Computed values

Compound; Space group; Case; experimental value; Theory; Remark; Result
NbPtS2Se2; C2/m, no. 12; cell parameters taken from TiPtS2Se2; -; rVV10; -; electronic DOS in a window of about ±0.2 eV centered on the Fermi energy 0.598 states/eV per atom
ZnAl2SnO6; P-3m1; -2% biaxial strain in the (0001) plane; -; SevenNet-l3i5+D3(BJ) (machine-learned potential); -; cell volume per atom 11.1 A^3/atom
NiAs-type MoN; P63/mmc, no. 194; under uniaxial strain of -1.5% in the [0001] direction; unstrained MoN (P63mc): volume = 10.01 Å³/atom (diffraction); DFT (LDA); -; cell volume per atom 9.6 A^3/atom
Zr2S3Se; P3m1; -; -; PBE+D3(BJ); -; conduction-band effective mass 0.54 mₑ
Mg2Zn3Se2Te3; R3m, no. 160; -; -; PET-OMAD-S (machine-learned potential); -; K0 46 GPa
NbSiCSn; P3m1, no. 156; -; -; DFT-PBE; -; electronic DOS in a window of about ±0.2 eV centered on the Fermi energy 0.837 states/eV per atom
FeNi; P4/mmm, no. 123; cell parameters taken from FePd; unstrained FeNi (alloy, Fm-3m): ordered moment = 2.6 μB (for Fe, neutron diffuse scattering); DFT-r2SCAN; -; "electronic DOS in a window of about ±0.2 eV centered on the Fermi energy 0.872 states/eV per atom; spin polarisation in the vicinity of the Fermi level -69.25 %; largest on-site spin moment 3.187 Bohr magnetons"
CuPt-ordered InGaAs2; -; +2.4% (0001) biaxial strain; -; DFT (LDA); -; "E_strain 11.60 meV per atom; ⟨σ∥⟩ (tension positive) 2.977 GPa"
Mg2Tl3As3; P4mm, no. 99; -; -; DFT-PBEsol; doubtful; electronic DOS in a window of about ±0.2 eV centered on the Fermi energy 0.367 states/eV per atom
PbCo2CO; Fmmm; on the lattice of BaCo2CO; -; DFT-PBE; -; calculated energy band gap 0.00 eV
Co3SeSn2Te; R3m, no. 160; -; -; RPBE; -; total magnetic moment per atom 0.10 μB per atom
Cs2S3; Cmc21, no. 36; [010], [001] shear strain component = +1.8%; -; DFT-r2SCAN; -; "average nearest-neighbor distance 2.631 Å; min. S–1NN distance 2.081 Å; d_max from S to its first coordination shell 2.081 Å"
zinc-blende GaAs; F-43m, no. 216; -; volume = 22.59 Å³/atom (diffraction); DFT-PBE; -; cell volume per atom 23.8 A^3/atom
AlBN2; P3m1; -3% biaxial strain in the (0001) plane; -; GW (G0W0@PBE); -; calculated minimum direct energy gap 6.010 eV
CuBiO2; P3m1, no. 156; pressurized to 8 GPa; -; DFT-PBE; -; relative change in volume ΔV/V0 -8.611 %
Li2Mg; Cmcm, no. 63; cell parameters taken from Li2In; -; DFT (LDA); -; electronic DOS in a window of about ±0.2 eV centered on the Fermi energy 0.447 states/eV per atom
AsI3; R-3, no. 148; under uniaxial strain of +2% in the [1-100] direction; -; PBE0@PBE; -; calculated minimum direct energy gap 3.539 eV
trigonal Te; P3121, no. 152; -; -; PBE+D3(BJ); -; minimum optical phonon frequency ω_min at the Γ point (imaginary modes negative) 81.59 cm-1
CrB-type YSi; Cmcm, no. 63; -; -; RPBE; -; "electronic DOS in a window of about ±0.2 eV centered on the Fermi energy 0.533 states/eV per atom; Fermi velocity averaged over the Fermi surface 4.340 10⁵ m/s"
WMoSe2Te2; P3m1, no. 156; under uniaxial strain of -2.4% in the [1-100] direction; -; PBE+D3(BJ); -; "length of lattice vector a 3.330 Å; unit-cell parameter c 13.31 Å; theoretical density 8.875 g/cm^3; average nearest-neighbor distance 2.582 Å; min. Te–1NN distance 2.693 Å; d_max from Te to its first coordination shell 2.717 Å"
HfSnS2Se2; -; two-dimensional (2D) nanosheet, in-plane εxx = εyy = +3%; -; DFT-PBE; doubtful; VBM depth below vacuum 6.24 eV
Sr2ZrTiO6; I4/m, no. 87; +1% [001] uniaxial strain, lateral dimensions fixed; -; AM05; -; calculated minimum direct energy gap 2.665 eV
Zr3Ge2SiN8; Pm, no. 6; -; -; DFT-r2SCAN; -; cell volume per atom 14.4 A^3/atom
SnSSe; -; two-dimensional (2D) nanosheet; -; DFT-PBE; doubtful; VBM depth below vacuum 6.29 eV
bcc Ba; -; -; longitudinal speed of sound = 2080 m/s (295 K), transverse speed of sound = 1160 m/s (295 K), Debye temperature = 110.5 K (calorimetric, T^3 term of the low-temperature heat capacity); PET-OMAD-S (machine-learned potential); -; "longitudinal sound velocity vl (polycrystalline) 1.926 km s⁻¹; transverse elastic wave velocity in the polycrystal 1.177 km s⁻¹; Debye temperature from elastic constants 99.75 K"
CaZrPd4Bi2; R-3m, no. 166; (0001) in-plane biaxial strain of +1.5%, no out-of-plane cell relaxation; -; DFT-PBEsol; -; "average nearest-neighbor distance 2.778 Å; min. Bi–1NN distance 2.795 Å; d_max from Bi to its first coordination shell 3.487 Å"
Ag6AlSb; Pmm2, no. 25; under uniaxial strain of -1% in the [010] direction; -; DFT-PBE; -; "d_max from Al to its first coordination shell 3.021 Å; average Poisson strain 0.390 %"
In6Se5S; -; two-dimensional (2D) nanosheet; -; HSE06@PBE; doubtful; VBM depth below vacuum 6.43 eV
Al2AsN; Cm, no. 8; -; -; DFT-r2SCAN; -; cell volume per atom 15.6 A^3/atom
Ta2GeC; P3m1; -; -; DFT (LDA); -; ΔHf 0.22 eV per atom
BaSrZr2O6; Pmm2; -; -; DFT-PBEsol; -; K0 155 GPa
CdZn3Se2Te2; Pm, no. 6; -1.2% (001) biaxial strain; -; DFT-r2SCAN; -; calculated minimum direct energy gap 1.109 eV